Calculated properties

WZ InP by GW (G0W0@PBE) => calculated band gap 1.25 eV; vs experiment: InP (P63mc): band gap = 1.42 eV (nanostructure, 300 K, photoluminescence)
BaSi4 in #139 by PBEsol => density ρ 3.975 g/cc, mean nearest-neighbour (NN) spacing 2.654 Å, a-axis lattice constant 4.462 Å, lattice parameter c 10.48 Å, mean first-shell distance at the Si site 2.537 Å
vacancy-ordered double perovskite Cs2PbCl6 by HSE06@PBE => calculated E_g (direct) 2.576 eV
C in #227, under biaxial strain of -2% in the (001) plane by PBE => E(ε) − E(0) 17.16 meV per atom, average in-plane stress (σ_xx + σ_yy)/2 (tensile > 0) -24.74 GPa
MgNi2Sn in Fm-3m by PET-OMAD-S (machine-learned potential) => atomic volume 14.1 Å3/atom; vs experiment: volume = 14.17 Å³/atom (diffraction)
Ga2AlBN4 in #111, under biaxial strain of +2.25% in the (001) plane by rev-vdW-DF2 => atomic volume 9.9 Å3/atom
Al4Sb3As in P-43m by PET-OMAD-S (machine-learned potential) => G_H 30.51 GPa, Hill-averaged Young's modulus 77.12 GPa, maximum phonon frequency at Γ (simulation cell) 349.0 cm⁻¹, mixing energy relative to AlAs and AlSb in the F-43m structure 17.43 meV per atom, ν_H 0.264, theoretical Vickers hardness (H_v, empirical model) 4.607 GPa
Rh by LDA => density of states within about 0.4 eV of the Fermi energy 1.343 states/eV per atom